Calculated properties

compound  space group  system  lab value  method  remark  result
ScCuAl$_{4}$Ge$_{2}$ (scandium copper aluminum germanide)  R$\bar{3}$m, No. 166  [0001]–[11$\bar{2}$0] shear strain: +2.4%  -  HSE06  -  density of states within about 0.2 eV of the Fermi level 0.152 states/eV per atom; energy relative to the unstrained cell 1.984 meV/atom; shear stress 1.472 GPa
AgBiTe2  P4/mmm  -  AgBiTe2 (rocksalt (B1), Fm-3m): band gap = 0.3 eV  HSE06  -  computed band gap 0.0 eV
RbZnAs  P63/mmc  -  -  r²SCANh  -  computed smallest direct gap 1.078 eV
PdCu2In2  R-3m  -  -  HSE06  -  volume 16 Å³/atom
LiZn$_{2}$GaS$_{4}$ (lithium zinc gallium sulfide)  I$\bar{4}$2m, No. 121  -  -  r²SCAN+D3(BJ)  doubtful: it includes the strain energy of another functional's geometry  formation energy -1.1 eV/atom
MnTiSb$_{2}$ (manganese titanium antimonide)  P$\bar{3}$m1, No. 164  FM configuration  -  LDA  -  density of states within about 0.4 eV of the Fermi level 0.938 states/eV per atom; spin polarisation near the Fermi level -7.07 %; largest spin moment on one atom 2.769 μB
InAl2C  P63/mmc  at 6 GPa  -  r2SCAN  -  lattice constant a 3.079 Å; lattice constant c 13.66 Å; density 5.352 g/cm³; mean distance to the nearest neighbour 2.283 Å; shortest distance from Al to its first shell of neighbours 2.049 Å; longest distance from Al to its first shell of neighbours 2.049 Å
TiF$_{3}$ (titanium fluoride)  Pm$\bar{3}$m, No. 221  -  -  r2SCAN  -  elastic Debye temperature 498.7 K
CsPbI$_{3}$ (cesium lead iodide)  Cmcm, No. 63  ε$_{biax}$ = -0.8% in the (001) plane  -  r2SCAN  -  median energy of the optical transitions 5.092 eV; energy relative to the unstrained cell 0.469 meV/atom; mean in-plane stress, positive in tension -0.184 GPa
As$_{3}$Ga$_{5}$PSb  Imm2, No. 44  -  -  PBEsol  -  formation energy -0.3 eV/atom
Ba$_{2}$GdO$_{6}$Sb  Fm$\bar{3}$m, No. 225  -  band gap = 4.46 eV (UV-Vis reflectance)  HSE06  -  computed band gap 5.6 eV
SrZnO$_{2}$ (strontium zinc oxide)  R$\bar{3}$m, No. 166  ε$_{biax}$ = -2% in the (10$\bar{1}$0) plane  -  HSE06  -  strain normal to the (10-10) plane 1.921 %